First-principles data

- lutetium bismuthide in Pm-3m: LDA volume 26 Å³/atom
- HfTi3SiC2 in Cmcm: vdW-DF3-opt2 volume 13 Å³/atom
- Cu8Co in I4/mmm: r2SCAN volume 12 Å³/atom
- SnSSe in P63mc, +2% biaxial strain in the (0001) plane: PET-OMat-S+D3(BJ) (machine-learned potential) volume 25 Å³/atom
- Mg2Ga in P-62c, at 2 GPa: OFR2 volume 19 Å³/atom [observed: Mg2Ga (P-62c) at ambient pressure: volume 20.15 Å³/atom (diffraction)]
- NiCu5 in Cmmm, at 10 GPa: PBEsol volume 11 Å³/atom
- Yb2Eu2Bi2O in I4/mmm, +3% biaxial strain in the (001) plane: MACE-MPA-0 (machine-learned potential) volume 29 Å³/atom
- Sr2ZrTiO6 in Fm-3m: PBEsol volume 13 Å³/atom
- Y4BSeS2 in P2/m: PET-MAD-S 1.6 (machine-learned potential) volume 22 Å³/atom
- Sr2CoGe in R3m, -1% uniaxial strain along [0001]: PBEsol+SOC volume 30 Å³/atom
- Sr2Ni2SiGe5 in Amm2: r2SCAN volume 19 Å³/atom
- D0a TaNi3, +2% uniaxial strain along [100]: r2SCAN volume 12 Å³/atom [observed: unstrained TaNi3 (Pmmn): volume 12.22 Å³/atom (diffraction)]
- Rb2CuNiCl6 in P-3m1, +2% biaxial strain in the (0001) plane: PBEsol (remark: doubtful) volume 24 Å³/atom
- NiVO4 in P2/c, -2.25% uniaxial strain along [010]: SevenNet-0 (machine-learned potential) volume 10 Å³/atom
- Co3Ir3Al5Ge in Cmm2: MACE-MPA-0 (machine-learned potential) volume 13 Å³/atom
- Li10Zn4O9 in P42/nmc, +1% biaxial strain in the (001) plane: PBEsol volume 10 Å³/atom